GGA-PBE gives the (11-20) surface of InAl<sub>2</sub>NP<sub>2</sub> (P3m1, trigonal) (3.7 Å film) a mean nearest-neighbor separation of 2.127 Å, a film thickness (nucleus to nucleus) of 2.911 Å and a minimum interatomic distance of 1.830 Å.

rev-vdW-DF2 gives a sheet of 2H-molybdenum(IV) telluride (4 layers) a computed E<sub>g</sub>^dir of 1.054 eV. When bulk MoTe2 (P63/mmc) is measured, the smallest direct gap is 1.06 eV (spectroscopic ellipsometry).